According to r²SCAN+rVV10, BiSbTe3 [R3m] has an atomic volume of 34.0 Å³/atom.
According to DFT (r2SCAN), In2GaAs3(100) surface [I-4m2] has a surface formation energy of 0.60 J/m^2.
According to HSE06+D3, TlTaSe3 [Pnma] has an atomic volume of 24.3 Å³/atom.
According to revTPSS, CaPd2Ga [Pnma] has a crystal density of 7.37 g/cm^3 and a total density of states (TDOS) at EF of 0.46 per eV per atom.
At the r²SCAN+rVV10 with the gap of HSE06, with independent particles level, TiV2O4 [Cmmm] shows an optical constant k of the film at 193 nm of 0.31 and a refractive index n of the film at 193 nm of 2.06.
At the Boltzmann equation in r²SCAN+U level, Cs4V2O7 [C2/m] shows a mean fractional linewidth ⟨Γ/ω⟩ at T = 300 K from the r2SCAN+U phonon Boltzmann equation of 57.5 %.
At the DFT (r2SCAN) level, BaCuSiTe3 [Pc] shows an a-axis lattice thermal conductivity at 300 K (r2SCAN, phonon BTE) of 0.35 W m⁻¹ K⁻¹, a r2SCAN lattice thermal conductivity κL in the b direction at 300 K from the phonon Boltzmann equation of 0.33 W m⁻¹ K⁻¹, a phonon thermal conductivity along the c axis at 300 K from r2SCAN Boltzmann transport calculations of 0.32 W m⁻¹ K⁻¹, a phonon mean free path at 50% cumulative lattice thermal conductivity at 300 K (BTE, r2SCAN) of 15.2 nm, a r2SCAN-BTE orientationally averaged lattice thermal conductivity at 300 K in the isotopically pure limit of 0.34 W m⁻¹ K⁻¹ and a four-phonon scattering rate of heat-carrying phonons normalized to their total rate at 300 K (Boltzmann equation, r2SCAN functional) of 14.0 %.
According to r²SCAN+U, YAgCr2O8 [I-4] has a calculated smallest direct gap of 1.64 eV and a calculated electronic band gap Eg with SOC included of 1.37 eV.
At the DFT (r2SCAN) level, NiPtF6(01-12) surface [R-3] (remark: may be polar) shows a surface formation energy of 1.10 J/m^2.
According to DFT (r2SCAN), Y5Sc4Ga4 [I4/m] has an elastic shear modulus of 23 GPa and a Young's modulus of 60 GPa.
As measured, UB12 (Fm-3m) has a bulk modulus of 249 GPa. According to DFT (r2SCAN), UB12 [Fm-3m] has a K0 of 234 GPa.
At the DFT (r2SCAN) level, Ti8ON4 [P-4m2] shows a formation enthalpy of -1.70 eV/atom.